formula; symmetry; system; theory; result; measured
ErPO4; I41/amd, #141; -; r2SCAN0; atomic volume 11.5 Å³ per atom; volume 11.73 Å³/atom (diffraction)
pyrite-type MnTe2; Pa-3, #205; -; vdW-DF2; E_f -0.12 eV/atom; formation enthalpy -125.6 kJ/mol
B1 RbCl; -; -; rev-vdW-DF2; lattice parameter along the a axis 6.570 Å; a = 6.581 Å (298 K)
defect stannite HgIn2Te4; -; -; PBE; E_f -0.30 eV/atom; -
IrS2; Pnma, #62; -; PBE0; theoretical minimum direct band gap 2.18 eV; optical gap 0.9 eV (orthorhombic, polycrystal, p-type)
K4Nb6O17; Pna21, #33; r²SCAN-relaxed geometry; B3LYP; theoretical minimum direct band gap 4.65 eV; band gap 3.4 eV (layered structure)
YVO4; I41/amd; -; SCAN; E_f -3.33 eV/atom; -
LaAuSb2; P4/nmm, #129; -; vdW-DF-cx; E_f -0.80 eV/atom; -
zinc-blende BP; F-43m, #216; -; PBE+D3; lattice parameter along the a axis 4.508 Å; a = 4.538 Å (zincblende, 298 K)
chalcopyrite CdSnAs2; -; -; revPBE; B0 43 GPa; -
trippkeite CuAs2O4; -; -; r2SCAN+U; Cu spin moment 0.72 Bohr magnetons; -
antifluorite Mg2Ge; -; r²SCAN-relaxed geometry; CAM-B3LYP; theoretical bandgap 2.96 eV; band gap 0.54 eV (polycrystal)
phenakite (Be2SiO4); -; -; revPBE+D3; "isotropic shear modulus 96.4 GPa; E (polycrystalline average) 246 GPa; ν (polycrystalline) 0.274; second-order elastic constant C11 314 GPa; second-order elastic constant C12 136 GPa; second-order elastic constant C13 87.3 GPa"; shear modulus 98.9 GPa (isotropic average of measured elastic constants), C11 341.9 GPa, C12 148 GPa (phenacite, single crystal, 298 K), C13 136 GPa (phenacite, single crystal, 298 K)
Ba2ZnV2O8; P21/c, #14; -; LAK; E_f -2.89 eV/atom; -
DyCuGe; P63mc, #186; -; r2SCANh; Debye temp. 323 K; -
LBO (LiB3O5); Pna21, #33; -; HSE06+D3; theoretical bandgap 8.42 eV; band gap 7.78 eV (298 K, direct)